When Ca2RuZnO6 (No. 87) is calculated with WC, the net magnetic moment is 0.2 μB/atom.

When HNiOCl (No. 8) (↑↑↓ spin order) is calculated with BLYP, the net magnetic moment is 0.2 μB/atom.

When ScCrO4 (I41/amd) (started as Fddd) is calculated with LDA, the net magnetic moment is 0.2 μB/atom.

When LiFeBr2I2 (No. 5) (-0.75% equibiaxial strain in (001)) is calculated with HSEsol, the net magnetic moment is 0.0 μB/atom.

When HfTaFe4 (No. 164) is calculated with r2SCAN (remark: doubtful: two programs disagree under PBEsol), the net magnetic moment is 1.3 μB/atom.

We ran HSE06 on Ba3NiO4 (No. 167) (-1% uniaxial strain parallel to [0001]) and found that its net magnetic moment is 0.2 μB/atom.

We ran PBEsol on MnCo2Pb (No. 225) (-1.5% uniaxial strain parallel to [001]) and found that its net magnetic moment is 1.3 μB/atom.

When FeCo3Pt2Ni2 (No. 115) (external pressure of 4 GPa) is calculated with HSE06, the net magnetic moment is 1.4 μB/atom.

When Ni7Al (I4/mmm) is calculated with PBEsol, the net magnetic moment is 0.3 μB/atom.

We ran PBEsol on Mn3Fe4Co (No. 10) (external pressure of 15 GPa) and found that its net magnetic moment is 1.5 μB/atom.

When Co3PdNi2 (No. 10) is calculated with HSE06, the net magnetic moment is 1.4 μB/atom.

When unstrained CrBiO3 (C2/c) is measured, the saturation moment per atom is 0.01 μB (in a saturating field, approximate weak net moment of antiferromagnet, below 120 K). When CrBiO3 (No. 221) (fixed TiBiO3 cell) is calculated with PBEsol, the net magnetic moment is 0.6 μB/atom.

When Zn2Fe3Ge (No. 166) (fixed Mg2Fe3Ge cell) is calculated with PBEsol, the net magnetic moment is 1.0 μB/atom.

When MnCdAl2 (No. 139) (fixed MnGaAl2 cell) is calculated with PBEsol, the net magnetic moment is 0.3 μB/atom.

We ran r2SCAN on Ba2MnN3 (No. 2) and found that its net magnetic moment is 0.0 μB/atom.

When CoPd4 (No. 87) (opposite spins on successive (110) layers) is calculated with PBEsol, the net magnetic moment is 0.0 μB/atom.

When USiS (No. 129) ((001)-plane biaxial strain: +2.4%, cell clamped out of plane) is calculated with HISS, the net magnetic moment is 0.7 μB/atom.

When Mn2FeNi3 (P4/mmm) is calculated with r2SCAN, the net magnetic moment is 1.9 μB/atom.

We ran PBEsol on Fe2PtNiN (No. 123) (external pressure of 15 GPa) and found that its net magnetic moment is 1.2 μB/atom.

When BaSrNiVO6 (No. 216) is calculated with HSE06, the net magnetic moment is 0.1 μB/atom.

We ran HSE06 on PtNi7 (P-6m2) and found that its net magnetic moment is 0.8 μB/atom.

We ran MS-PBEl on wolframite-type MnMoO4 (-1.5% equibiaxial strain in (001)) and found that its net magnetic moment is 0.8 μB/atom.

Experimentally, Fe2CoGe (F-43m) has a saturation moment per atom of 1.25 μB (polycrystal, 5 K, SQUID magnetometry at 5 T). We ran PBEsol on inverse Heusler Fe2CoGe and found that its net magnetic moment is 1.3 μB/atom.

We ran PBEsol on CrCo2PdN (No. 123) (+1.6% uniaxial strain parallel to [001]) and found that its net magnetic moment is 0.9 μB/atom.